Simulation summary

Task: estimate the DFT-PBEsol result for the (010) surface of Ga4AlP3Sb2 (Cm) (6.1 Å film) (remark: doubtful: the gap is so narrow that the bands may be crossed or inverted).
Answer: calculated min. direct gap 0.472 eV

Task: estimate the sX-LDA result for a (11-20) slab of ordered Mg0.5Cd0.5S0.75Te0.25 (P3m1, no. 156) (thickness t = 4.2 Å).
Answer: calculated min. direct gap 3.146 eV

Task: estimate the HISS result for K5LiSb2 (R-3m).
Answer: calculated min. direct gap 1.466 eV

Q: What does DFT-HSE06 give for a (100) slab of GaInNSb (Pmn2_1, no. 31) (thickness t = 7.6 Å)?
A: The calculated min. direct gap is 1.492 eV.

Task: estimate the r2SCAN+D3(BJ) result for an ultrathin sheet of Sb2SeTe2 (P2_1/m, no. 11) (3-layer).
Answer: calculated min. direct gap 0.592 eV
Experiment gives bulk Sb2SeTe2 (alloy, R-3m) a band gap of 0.42 eV (98 K, FTIR).

Q: What does DFT-HSE06 give for a (100) slab of GaAs (P4_2/mnm, no. 136) (thickness t = 10.4 Å)?
A: The calculated min. direct gap is 1.694 eV.
In experiments on bulk GaAs (cubic, F-43m), the band gap is 1.42 eV (direct).

Task: estimate the DFT-HSE06 result for the (100) surface of NaAcPb2S4 (I4/mmm) (11.8 Å film).
Answer: calculated min. direct gap 2.321 eV

Task: estimate the BEEF-vdW result for a (110) slab of AuSrAs (I4_1md, no. 109) (thickness t = 12.4 Å).
Answer: calculated min. direct gap 0.321 eV

Task: estimate the rev-vdW-DF2 result for an ultrathin sheet of ordered Sn0.5Ge0.5Te (R3m, no. 160) (1L).
Answer: calculated min. direct gap 1.054 eV

Q: What does rMS-RPBEl give for GaCuRhTa (F-43m, no. 216) (remark: doubtful: the gap is so narrow that the bands may be crossed or inverted)?
A: The calculated min. direct gap is 0.984 eV.

Task: estimate the HSEsol result for a (001) slab of AgRb2PS4 (P-1, no. 2) (thickness t = 10.1 Å).
Answer: calculated min. direct gap 3.424 eV
Experimentally, bulk AgRb2PS4 (P-1) has a band gap of 2.6 eV (298 K, diffuse reflectance).

Q: What does DFT-r2SCAN give for a (11-20) slab of InBP2 (P3m1, no. 156) (thickness t = 5.4 Å)?
A: The calculated min. direct gap is 0.443 eV.

Q: What does SCAN+rVV10 give for a (010) slab of IrSb2 (P2_1/c, no. 14) (thickness t = 6.6 Å)?
A: The calculated min. direct gap is 0.471 eV.

Task: estimate the DFT-HSE06 result for ordered ZnS0.6Se0.4 (Imm2, no. 44).
Answer: calculated min. direct gap 2.881 eV

Q: What does HISS give for a (100) slab of PdCaBN (P4/nmm, no. 129) (thickness t = 9.3 Å)?
A: The calculated min. direct gap is 0.562 eV.

Q: What does HISS give for a (010) slab of PdCs2Sb2 (Cmcm, no. 63) (thickness t = 7.5 Å)?
A: The calculated min. direct gap is 1.773 eV.

Task: estimate the HSE06+D3 result for an ultrathin sheet of CaI2 (R-3m, no. 166) (2-layer).
Answer: calculated min. direct gap 5.473 eV

Task: estimate the SCAN+rVV10 result for a (001) slab of HgK2Cl4 (C2/m, no. 12) (thickness t = 20.6 Å).
Answer: calculated min. direct gap 3.163 eV

Q: What does sX-LDA give for the (11-20) surface of Cs3RbK2Sb2 (P3m1) (15.4 Å film)?
A: The calculated min. direct gap is 0.185 eV.

Task: estimate the HSEsol result for an ultrathin sheet of Po3Bi2 (R-3m, no. 166) (3-layer).
Answer: calculated min. direct gap 0.372 eV

Q: What does r2SCAN-L give for CdCaBaPAs (Cmc2_1, no. 36)?
A: The calculated min. direct gap is 1.217 eV.

Q: What does WC give for YBiO3 (R-3)?
A: The calculated min. direct gap is 2.216 eV.
In the lab, YBiO3 (defective fluorite-type cubic, Fm-3m) shows a smallest direct gap of 3.6 eV (film, spectroscopic ellipsometry and optical transmission).

Task: estimate the HISS+SOC result for SnHfGe2O8 (Cmmm, no. 65).
Answer: calculated min. direct gap 4.840 eV and hole effective mass (harmonic mean over directions) 1.466 mₑ

Q: What does DFT-HSE06 give for ordered InP0.5As0.25Sb0.25 (P3m1, no. 156) (remark: doubtful: the run may have ended in a false, metastable or unconverged electronic or spin state)?
A: The calculated min. direct gap is 0.232 eV.